DFT results

When ordered ZnTe₀.₅Se₀.₅ in #115 ((100) biaxial strain, ε = +1%) is calculated with PET-MAD-S 1.6 (machine-learned potential), the atomic volume is 25.9 Å³ per atom.
We ran r2SCAN on ZrNb₄VN₆ in #156 and found that its N(E) within ~0.4 eV of E_F is 0.524 states/eV per atom.
When CeRu2Si2 in I4/mmm is calculated with LDA, the N(E) within ~0.2 eV of E_F is 1.222 states/eV per atom and the largest atomic spin magnetic moment is 0.000 μ_B.
When CoAl in P213 is calculated with PBE, the N(E) within ~0.2 eV of E_F is 0.749 states/eV per atom.
We ran BLYP on cristobalite-type AlPO4 in I-4 and found that its m_e* is 0.57 m_e.
We ran PBE+D3(BJ) on SnPtS₄ in #12 and found that its density ρ is 5.973 g/cm^3, its average nearest-neighbor distance is 2.429 Å, its lattice parameter along the a axis is 12.48 Å, its unit-cell parameter b is 3.618 Å, its lattice parameter c is 6.263 Å and its conventional unit-cell parameter β is 119.7 °.
Measurements on unstrained VMoO5 (P4/n) find an ordered moment of 0.41 μB (for V, 2 K, neutron powder diffraction). When VMoO5 in P4/n (-1.2% biaxial strain in the (001) plane) is calculated with r2SCAN, the largest atomic spin magnetic moment is 0.935 μ_B.
When Sc₃Ga₅BAl₃N₁₂ in #157 ((101̄0) biaxial strain, ε = -2%) is calculated with r2SCAN, the atomic volume is 11.1 Å³ per atom.
We ran r2SCAN on SrHgPBr in #25 and found that its atomic volume is 30.9 Å³ per atom.
We ran r²SCAN+rVV10 on NiPSe₃ in #146 ((0001) biaxial strain, ε = +0.75%) and found that its hole effective mass m_h* harmonically averaged over directions is 1.201 m_e, its largest atomic spin magnetic moment is 1.298 μ_B, its E(ε) − E(0) is 1.118 meV/atom and its average of the two in-plane principal stresses (tension taken as positive) is 1.182 GPa.
When Na₂TaNbO₆ in #225 (under 12 GPa pressure) is calculated with PBEsol, the lattice parameter along the a axis is 7.753 Å, the density ρ is 5.927 g/cm^3 and the average nearest-neighbor distance is 2.097 Å.
When CoFe in #12 (uniaxial [010] strain of +3%) is calculated with PBE, the d_max from Co to its first coordination shell is 2.491 Å and the avg. transverse strain ε_T is -0.779 %.
We ran MACE-MPA-0 (machine-learned potential) on HfZr₂TiO₈ in #38 (under 8 GPa pressure) and found that its atomic volume is 10.8 Å³ per atom.
We ran PBE+U on Li4Cu2Fe2O7 in C2/c and found that its heat of formation is -1.69 eV/atom.
Measurements on unstrained TiO2 (anatase, I41/amd) find a band gap of 3.2 eV (bulk value). We ran r2SCAN on anatase TiO₂ in #141 (under biaxial strain of -3% in the (100) plane, other dimensions fixed) and found that its calculated VBM–CBM gap is 2.55 eV.
We ran r²SCAN+D3(BJ) on Ti₂CTe₂ in #139 (under 6 GPa pressure) and found that its calculated VBM–CBM gap is 0.00 eV.